{"formula": "GeSb2S4", "sg": "I-4m2", "xc": "MACE-MPA-0 (machine-learned potential)", "remark": "without LO-TO splitting", "highest Γ-point phonon frequency [1/cm]": 225}
{"formula": "K3RbNa4Se4", "sg": "P-43m", "xc": "PET-OMat-S (machine-learned potential)", "remark": "without LO-TO splitting", "highest Γ-point phonon frequency [1/cm]": 172}
{"formula": "GeHf5N8", "sg": "Pm", "xc": "PET-MAD-S 1.6 (machine-learned potential)", "remark": "without LO-TO splitting", "highest Γ-point phonon frequency [1/cm]": 861}
{"formula": "zinc-blende GaP", "sg": "F-43m", "experiment": "highest zone-centre phonon 364.8 cm⁻¹ (far-infrared ellipsometry)", "xc": "optB88-vdW", "remark": "without LO-TO splitting", "highest Γ-point phonon frequency [1/cm]": 343}